formula, symmetry, system, functional, remark, result, experiment
Hg3ZnS3Te, "Pmm2, No. 25", -, MACE-MPA-0 (machine-learned potential), -, formation enthalpy -0.06 eV atom⁻¹, -
TiSnBa2O6, "Fm-3m, No. 225", -, DFT (PBE), -, computed direct band gap 2.720 eV, -
Ni2InSb, P21, at 16 GPa, DFT (PBE), -, volume 14.9 Å^3/atom, -
hcp gold, -, (11-20) plane strained biaxially by +0.5%, DFT (PBE), doubtful, density of states within about 0.2 eV of the Fermi energy 0.311 states/eV per atom, -
GaS (gallium(II) sulfide), -, "ultrathin sheet, both in-plane lattice constants changed by +2.4%", r2SCAN+D4, -, IP 6.29 eV, -
Te2Ta2O9, "Fdd2, No. 43", -, DFT (PBEsol), -, formation enthalpy -2.01 eV atom⁻¹, -
InNa2ClBr2, "P3m1, No. 156", -, PET-MAD-S 1.6 (machine-learned potential), -, lowest optical phonon frequency at Γ (imaginary shown as negative) 37.19 1/cm, -
Cd2Pb2S3Se, "P3m1, No. 156", -, DFT (PBEsol), -, electron effective mass m* 0.28 mₑ, -
AuLa, "Cmcm, No. 63", at 1 gigapascals, SevenNet-l3i5 (machine-learned potential), -, volume 27.7 Å^3/atom, -
Sn2LaKO6, "P4/mmm, No. 123", (001) plane strained biaxially by +3%, HSE06@PBE, -, computed energy gap 2.66 eV, -
PtZrSi, "F-43m, No. 216", -, DFT (PBE), -, density 9.082 g/cc; average nearest-neighbor distance 2.653 Å; lattice parameter along the a axis 6.126 Å; average distance from the Zr site to its 4 nearest neighbors 2.653 Å, -
PbZn2GeO6, "R3, No. 146", -, DFT (PBE), -, formation enthalpy -1.26 eV atom⁻¹, -
Y3AlN4, P-43m, -, DFT (PBEsol), doubtful, ε(0) 12.3, -
GeSi2N4, "Imma, No. 74", (001) plane strained biaxially by -0.8%, HSE06@PBE, -, computed direct band gap 3.192 eV, -
GaBiAsSb, "R3m, No. 160", -, MACE-MPA-0 (machine-learned potential), -, formation enthalpy 0.06 eV atom⁻¹, -
wurtzite SiGe, "P63mc, No. 186", (11-20) plane strained biaxially by +2.4%, PET-OMAD-S (machine-learned potential), -, lowest optical phonon frequency at Γ (imaginary shown as negative) 75.34 1/cm, -
MoSeTe, "R3m, No. 160", "ε_biax = +2.4% in the (0001) plane, all other strains zero", HSE06@PBE, -, computed energy gap 0.94 eV, -
YAsGa4Al2N8, "I-4m2, No. 119", -, PET-OMat-S (machine-learned potential), -, formation enthalpy -0.56 eV atom⁻¹, -
MoW, "Cmmm, No. 65", -, DFT (PBE), -, lowest optical phonon frequency at Γ (imaginary shown as negative) 138.3 1/cm, -
Al2NiRu, "P4/mmm, No. 123", at 6 gigapascals, DFT (PBE), -, volume 12.5 Å^3/atom, -
AlGaIn2O6, "R3, No. 146", +3% [0001] uniaxial strain, DFT (PBE), -, strain energy per atom 5.808 meV per atom; uniaxial tensile stress (negative in compression) 5.913 GPa, -
ReSnSe4, "P2/m, No. 10", -, DFT (PBE), "doubtful: the run may have ended in a false, metastable or unconverged electronic or spin state", density of states within about 0.2 eV of the Fermi energy 0.565 states/eV per atom; spin polarisation near the Fermi level 24.84 %; largest single-site spin moment (m_max) 1.058 μ_B, -
B2 ruthenium aluminide, "Pm-3m, No. 221", -, AM05, -, volume 13.1 Å^3/atom, volume 13.39 Å³/atom (diffraction)
MgSr2B2O6, "C2/m, No. 12", -, WC, -, computed direct band gap 4.664 eV, "optical gap 7.21 eV (single crystal, UV cut-off edge in transmission)"
NbWS3Se, "P3m1, No. 156", -, r2SCAN+D3(BJ)-ATM, -, formation enthalpy -1.04 eV atom⁻¹, -
WMoS4, "P-6m2, No. 187", (0001) plane strained biaxially by +2%, GFN1-xTB (tight binding), doubtful: it relaxed to a cell whose proportions differ from the given one's by over 8%, volume 17.9 Å^3/atom, -
Co, Fm-3m, -, DFT-LDA, -, elastic modulus C12 221.0 GPa; elastic modulus C44 185.9 GPa; largest single-site spin moment (m_max) 1.617 μ_B; Poisson's ratio (Hill) 0.292; longitudinal sound velocity vl (polycrystalline) 6.805 km s⁻¹; transverse wave speed cT in a polycrystalline solid 3.690 km s⁻¹, "C12 160 GPa (298 K), C44 92 GPa (298 K), Poisson's ratio 0.337 (β (fcc), 298 K); Co (P63/mmc): longitudinal speed of sound 5.73 km/s (polycrystal); Co (cubic close-packed (fcc), nanocrystalline, Fm-3m): ordered moment 1.8 μB (film, 21.6 nm, for Co, 300 K, SQUID magnetometry); Co (fcc + hcp): transverse speed of sound 2.98 km/s (polycrystal, cast, mixed 33% fcc and 67% hcp)"
BiBa4Sb, "I4mm, No. 107", (001) plane strained biaxially by -2.4%, DFT (PBE), -, lattice parameter along the a axis 5.203 Å; cell length c 19.39 Å; density 5.567 g/cc; average nearest-neighbor distance 3.619 Å; shortest Sb–X distance (X in the first shell) 3.595 Å; d_max from Sb to its first coordination shell 3.785 Å, -
Ge2Sb2Te5 (GST-225), "Cm, No. 8", (001) plane strained biaxially by -3%, MACE-MPA-0 (machine-learned potential), -, volume 31.3 Å^3/atom, -
AlIn2P2As, "P3m1, No. 156", "ε_biax = +3% in the (0001) plane, all other strains zero", DFT (PBE), -, average nearest-neighbor distance 2.532 Å; shortest P–X distance (X in the first shell) 2.392 Å; d_max from P to its first coordination shell 2.620 Å, -
ZnCdH2F2, "Cmmm, No. 65", -, optB88-vdW, -, volume 12.2 Å^3/atom, -
Cd5ZnO6, Cm, -, MACE-MPA-0 (machine-learned potential), -, formation enthalpy -1.18 eV atom⁻¹, -